the study of a defect (r²SCAN+rVV10, against HSE06's band edges) run on Pb2SbI in R-3m, interstitial Al finished: defect's formation energy in mid-gap, under the growth that favours it = 2.58 eV, interstitial's formation energy in mid-gap, from its element = 2.33 eV
r2SCAN run on SrCu2Sb2 in C2/m finished: magnetic moment = 0.0 μB/atom
HSE06 run on SnMgCu2Te4 in I-4, tetragonal finished: calculated band gap = 0.7 eV
r2SCAN run on PtLaSi in P2_13, cubic finished: shear modulus = 28 GPa, Young's modulus = 79 GPa
r2SCAN run on TiCu3Zn in Cmcm finished: density = 7.91 g/cm³, energy above competing phases = 22 meV/atom, cohesive energy = 3.69 eV/atom, states at Fermi level = 0.29 per eV per atom
r2SCAN run on ScWN3 in R3c, interstitial Zn finished: binding energy of one added Zn atom = -2.33 eV, voltage for one added Zn atom = -1.17 V, volume that one added Zn atom takes up = 14.6 Å³, change of the cell's net moment with one Zn atom added = 0.00 μB
HSE06 run on AgTlO2 in R-3m, rhombohedral finished: magnetic moment = 0.0 μB/atom
r²SCAN+rVV10 run on Ag2SnTeS2 in Imm2 finished: bulk modulus = 52 GPa
r²SCAN+rVV10 run on NaGeTe2 in P-1, triclinic, neutral tellurium vacancy (VTe), μ_Te at the Te-rich limit finished: formation energy = 0.7 eV
r2SCAN run on Al2Fe3Ge in P6_3/mmc, hexagonal finished: formation energy = -0.1 eV/atom
PBEsol run on MgHf3Fe8 in R3m finished: volume = 13 Å³/atom
r²SCAN+rVV10 run on Al2Na7Sb5 in P2_1/m, monoclinic, (1 0 0) surface finished: ionization potential = 3.0 eV
HSE06 run on chalcopyrite AlAgTe2 finished: complexity factor of the holes in HSE06 = 0.9, hole mass in HSE06, in the lightest direction = 0.39 mₑ, hole mass in HSE06, in the heaviest direction = 0.66 mₑ, least vertical distance from the holes' band to the next, near its edge, in HSE06 = 0.09 eV, assured complexity factor of the holes in HSE06 = 0.9, assured density-of-states mass of the holes in HSE06 = 0.51 mₑ
HSE06 run on Bi4RbSe7 in C2/m, monoclinic finished: calculated least direct gap = 1.49 eV, calculated band gap with spin-orbit coupling = 0.98 eV
r²SCAN+rVV10 run on GaY2Se in P6_3/mmc, hexagonal, (10-11) surface finished: surface energy = 0.8 J/m2
r2SCAN run on PbGa2O5 in Cmcm finished: density = 7.10 g/cm³, energy above competing phases = 92 meV/atom, cohesive energy = 4.41 eV/atom
r²SCAN+D4 run on Th2CI3 in C2/m, (100) surface finished: work function = 3.8 eV
r2SCAN run on HfTi2N in C2/m finished: magnetic moment = 0.0 μB/atom
r2SCAN run on MgAl2S4 in Fd-3m finished: volume = 19 Å³/atom [lab value: MgAl2S4 (Pnma): volume 19.10 Å³/atom (diffraction)]
PET-MAD, on structures that it relaxed and DFT didn't run on Al3Ta5B in P6_3/mcm, hexagonal, (10-10) surface (remark: on (10−10), next to Ta) finished: barrier to splitting adsorbed H2O by a learned potential, which relaxed the structures = 0.51 eV, transition-state energy for splitting H2O by a learned potential, which relaxed the structures = -0.21 eV
r2SCAN run on Hf2O9P2 in Cmce, orthorhombic finished: formation energy = -3.1 eV/atom
r2SCAN run on Hg3Li in P6_3/mmc, hexagonal finished: shear modulus = 7 GPa, Young's modulus = 20 GPa
HSE06, as a correction to r²SCAN+rVV10 run on BeHg3Te4 in P-43m, cubic, (1 1 0) surface, against: water finished: ionisation energy by HSE06 = 5.34 eV, electron affinity by HSE06 = 4.24 eV
r²SCAN+rVV10 run on Cu2Sr2LiO2Se2 in I4/mmm, tetragonal, neutral selenium vacancy (VSe) finished: change of the net moment by a vacancy = 3.25 μB